DFT results

Compound; Symmetry; System; Theory; Calculated band gap [eV]; expt.
LaFe2Ge2; I4/mmm; +0.8% uniaxial strain along [100]; HSE06; 0.00; unstrained LaFe2Ge2 (I4/mmm): band gap = 0 eV (a metal, no gap)
cubic BaY2O4; Fd-3m; +2.25% biaxial strain parallel to (110); revM11; 9.74; -
HgZn4Se3Te2; Imm2; -; r2SCAN+rVV10; 0.78; -
monoclinic Ag3SbS2Te2; C2; -; HSE06; 0.79; -
trigonal In3Al2GaSb6; P31m; -0.75% biaxial strain parallel to (0001); PBE0-1/3; 2.00; -
Hf3S2Se3Te; P3m1; -; HSE12s+SOC; 0.00; -
cubic Cs2AgRhF6; Fm-3m; -; DD-r2SCANH; 5.79; -
hexagonal WPd3; P63/mmc; -; r2SCAN+SOC; 0.00; -
cubic Na2SrOsO6; Fm-3m; -; HSE06; 1.94; -
cubic ZnMgPtSb; F-43m; -; r²SCAN; 0.00; -
monoclinic K2Tl3InBr6; C2; -; DD-RSH-CAM+SOC; 3.84; -
monoclinic Zn2HfO4; C2/m; +1% biaxial strain parallel to (010); HSE06; 4.49; -